{"formula": "NaLiAl2O4", "sg": "Pc", "case": "+2% biaxial strain in the (100) plane", "xc": "PBE", "volume [Å³/atom]": 12.0}
{"formula": "cubic Ag2O", "case": "biaxially strained by +1.6% in the (110) plane, cell otherwise fixed", "xc": "MACE-MPA-0+D3(BJ) (machine-learned potential)", "lowest optical phonon at the zone centre (negative if imaginary) [cm⁻¹]": 27.97}
{"formula": "Ti2Pt3Se10", "sg": "P-3m1", "case": "-1.5% biaxial strain in the (11-20) plane", "xc": "PBE+D3(BJ)", "volume [Å³/atom]": 20.1}
{"formula": "Pr11Mn4Hg9", "sg": "Cmmm", "xc": "PBE", "energy of formation [eV/atom]": -0.21}
{"formula": "Ti2NbAlC2", "sg": "P3m1", "case": "at 9 GPa", "xc": "PBE", "lattice constant a [Å]": 3.061, "lattice constant c [Å]": 18.37, "density [g/cm³]": 5.338, "mean distance to the nearest neighbour [Å]": 2.220, "shortest distance from Al to its first shell of neighbours [Å]": 2.797, "longest distance from Al to its first shell of neighbours [Å]": 3.061}
{"formula": "Cd3Se2S", "sg": "Imm2", "xc": "PBE", "calculated band gap [eV]": 0.62}
{"formula": "Ti2W3Cu", "sg": "C2", "case": "at 6 GPa", "xc": "LDA", "volume [Å³/atom]": 14.5}
{"formula": "MnAl2B6", "sg": "C2/m", "xc": "MACE-MPA-0 (machine-learned potential)", "volume [Å³/atom]": 8.1}
{"formula": "In2Al2S5O", "sg": "C2", "case": "+2% uniaxial strain along [100], other dimensions held", "xc": "r2SCAN", "calculated smallest direct gap [eV]": 1.103}
{"formula": "CoFePt3Ni3", "sg": "P-4m2", "xc": "MS2", "density of states within about 0.2 eV of the Fermi level [states/eV per atom]": 0.502, "spin polarisation near the Fermi level [%]": -40.42, "largest spin moment on one atom [μB]": 3.244}
{"formula": "MgSiN2", "sg": "P3m1", "xc": "PBEsol", "volume [Å³/atom]": 10.9}
{"formula": "NiFe", "sg": "Pm-3m", "xc": "PW91", "net moment [μB/atom]": 1.68, "lab value": "Fe0.5Ni0.5 (alloy, Fm-3m): saturation moment per atom = 1.65 μB (magnetisation)"}
{"formula": "Co2PtNiSi4", "sg": "Pm", "xc": "PBEsol", "density of states within about 0.2 eV of the Fermi level [states/eV per atom]": 0.250}
{"formula": "MgCu2", "sg": "I4/mmm", "case": "under uniaxial strain of -1.5% in the [100] direction", "xc": "PBE+D3(BJ)", "volume [Å³/atom]": 13.5, "lab value": "unstrained MgCu2 (Fd-3m): volume = 14.42 Å³/atom (diffraction)"}
{"formula": "WS3", "sg": "P4/nmm", "xc": "PBEsol", "density [g/cm³]": 3.990, "mean distance to the nearest neighbour [Å]": 2.211, "lattice constant a [Å]": 6.310, "lattice constant c [Å]": 5.854, "mean distance from the S site to its first shell of neighbours [Å]": 2.267}
{"formula": "Fe2Co2PtNi7", "sg": "Pmm2", "case": "biaxially strained by +3% in the (001) plane", "xc": "PBE", "longest distance from Co to its first shell of neighbours [Å]": 2.621, "strain normal to the (001) plane [%]": -3.755}
{"formula": "chalcopyrite CuAlS2", "case": "lattice parameters set to CuGaS2 values", "xc": "PBEsol0", "calculated smallest direct gap [eV]": 3.703, "lab value": "CuAlS2 (I-42d): band gap = 3.55 eV (as the free exciton's energy, at 10 or 77 K, by photoluminescence, on a single crystal)"}
{"formula": "SbFeO3", "sg": "P4mm", "xc": "HSEsol", "net moment [μB/atom]": 0.00}
{"formula": "baddeleyite TiO2", "case": "biaxially strained by -0.8% in the (001) plane", "xc": "PBE", "volume [Å³/atom]": 9.9, "lab value": "unstrained TiO2 (P21/c): volume = 8.68 Å³/atom (diffraction)"}
{"formula": "RbCrAsO4", "sg": "P-1", "xc": "PBE+U", "lattice constant a [Å]": 5.175, "lattice constant b [Å]": 5.249, "lattice constant c [Å]": 10.37}
{"formula": "InB2N2P", "sg": "P3m1", "xc": "PET-OMAD-S (machine-learned potential)", "volume [Å³/atom]": 11.0}
{"formula": "InAlP2", "sg": "F-43m", "xc": "r2SCAN+D3(BJ)", "calculated band gap [eV]": 1.57, "lab value": "Al0.5In0.5P (alloy, F-43m): smallest direct gap = 2.69 eV (film, 5 K)"}
{"formula": "ScGe2SbSe5", "sg": "P3m1", "xc": "HSE06", "calculated band gap [eV]": 0.95}
{"formula": "LaAl2P", "sg": "P6222", "xc": "MACE-MPA-0 (machine-learned potential)", "energy of formation [eV/atom]": -0.44}